First-principles data

[HSE06@PBE] wurtzite cadmium(II) sulfide (11-20) surface, 12.4 Å thick film: theoretical E_g = 2.58 eV [expt.: bulk CdS (wurtzite, P63mc): band gap = 2.42 eV (at Γ)]
[DFT-LDA] rutile-type zirconium oxide (100) surface, 12.3 Å thick film: theoretical E_g = 3.56 eV [expt.: bulk ZrO2 (phase not stated): band gap = 5.8 eV]
[revPBE+D3(BJ)] ilmenite-type magnesium metastannate (11-20) surface, 8.0 Å thick film: theoretical E_g = 1.29 eV [expt.: MgSnO3 (phase not stated): optical gap = 3.38 eV (film, direct allowed, spray-deposited from 1:1 Mg:Sn solution, annealed at 500 C, Tauc plot)]
[AM05] LaYO3 (lanthanum yttriate) (P3m1): theoretical E_g = 4.06 eV
[HSEsol] AlScN2 (Pmmn): theoretical E_g = 1.90 eV
[DFT (PBE)] Ga2CS (11-20) surface (R3m), 7.0 Å thick film: theoretical E_g = 1.00 eV
[HSE06 hybrid DFT] B6N3As2P (P31m): theoretical E_g = 0.90 eV
[DFT (PBEsol)] HfO2 (P42/nmc), (100) surface, 14.2 Å film: theoretical E_g = 3.77 eV [expt.: bulk HfO2 (phase not stated): band gap = 5.9 eV]
[HSE06+D4] ZnHg4S5 (11-20) surface (R3m), 4.2 Å thick film: theoretical E_g = 2.26 eV
[HSE06@PBE] rhombohedral tungsten disulphide: theoretical E_g = 1.37 eV [expt.: optical gap = 2.07 eV (3R)]
[AM05] Sn2Ni3Au2 (001) surface (C2/m), 5.0 Å thick film: theoretical E_g = 0.00 eV
[DFT (PBEsol)] Si2CGe (110) surface (I-42d), 5.3 Å thick film: theoretical E_g = 0.00 eV
[DFT (PBEsol)] ZrTiO4 (I-4m2): theoretical E_g = 2.15 eV [expt.: ZrTiO4 (alloy, Pbcn): band gap = 3.65 eV (diffuse reflectance at room temperature)]
[LAK] trigonal tellurium (0001) surface (P3_121), 15.9 Å thick film: theoretical E_g = 0.00 eV [expt.: bulk Te (P3121): band gap = 0.33 eV]
[LDA+U] VTaSc2O8 (I-4): theoretical E_g = 2.58 eV
[HSE06 hybrid DFT] CdTe (cadmium(II) telluride), (110) surface plane, 9.4 Å thick film: theoretical E_g = 2.15 eV [expt.: bulk CdTe (F-43m): band gap = 1.5 eV (bulk)]
[HSE06 hybrid DFT] Ga2PSb (Pmn21), (100) surface, 8.3 Å film: theoretical E_g = 1.89 eV
[DFT-LDA] SnNbS4 (P2/m), sheet, 4-layer: theoretical E_g = 0.00 eV
[HSE06@PBE] Zn2HgTe3 (11-20) surface (P3m1), 8.8 Å thick film: theoretical E_g = 2.03 eV
[HSE06 hybrid DFT] stishovite (silicon dioxide), (001) surface plane, 12.1 Å thick film: theoretical E_g = 4.43 eV [expt.: bulk SiO2 (P42/mnm): optical gap = 8.75 eV (single crystal, 290 K, optical absorption threshold)]
[r2SCAN meta-GGA] Heusler AlMn2V (110) surface (Fm-3m), 8.1 Å thick film (remark: doubtful): theoretical E_g = 0.00 eV
[DFT (PBEsol)] α-HAlO2 (110) surface, 4.1 Å thick film: theoretical E_g = 3.92 eV
[HSE06 hybrid DFT] InS (indium(II) sulfide), sheet: theoretical E_g = 2.60 eV
[GLLB-SC] WMoSe4 (C2/m): theoretical E_g = 1.27 eV [expt.: Mo0.5W0.5Se2 (monolayer, P63/mmc): optical gap = 1.57 eV (monolayer, 300 K, photoluminescence)]
[GW (G0W0 from PBEsol)] Na3SbSeS3 (R3m): theoretical E_g = 3.02 eV
[DFT (PBE)] CuPt-ordered InGaAs2 (R3m), (11-20) surface, 6.2 Å film: theoretical E_g = 0.33 eV [expt.: bulk Ga0.5In0.5As (alloy, F-43m): band gap = 0.81 eV]
[DFT (PBEsol)] ZnMg3S4 (R-3m): theoretical E_g = 1.69 eV
[DFT (PBE)] HfSi (hafnium monosilicide) (P6_3/mmc), (11-20) surface plane, 13.1 Å thick film: theoretical E_g = 0.00 eV
[HSE06@PBE] AlGa2YN4 (Pm): theoretical E_g = 2.90 eV
[HSE06@PBE] GeSi2N4 (010) surface (P2_1/m), 4.4 Å thick film: theoretical E_g = 1.91 eV
[HSE06@PBE] zinc-blende ZnS (F-43m): theoretical E_g = 3.41 eV [expt.: band gap = 3.84 eV (β, zincblende)]
[PBE+D3(BJ)] Ga3InSe2S2 (Pm): theoretical E_g = 0.99 eV